Simulation summary

With DFT (PBE), we obtain for ordered EuHg₀.₅Cd₀.₅ in Fm-3m, no. 225 a theoretical band gap of 0.0 eV. Calculations on a sheet of PtTe₂ (uniaxially strained by +1.5% along a shortest lattice vector) with DFT (PBEsol) yield a theoretical band gap of 0.7 eV. Calculations on a sheet of As₂SeS₂ (+2% in-plane biaxial strain) with DFT (PBE) yield a theoretical band gap of 2.0 eV. Calculations on Ga₂AlN₃ in P6₃mc, no. 186 with DFT (PBEsol) yield a theoretical band gap of 2.5 eV. In experiments on Ga2AlN3 (alloy, P63mc), the band gap is 4.09 eV (film, photoluminescence peak).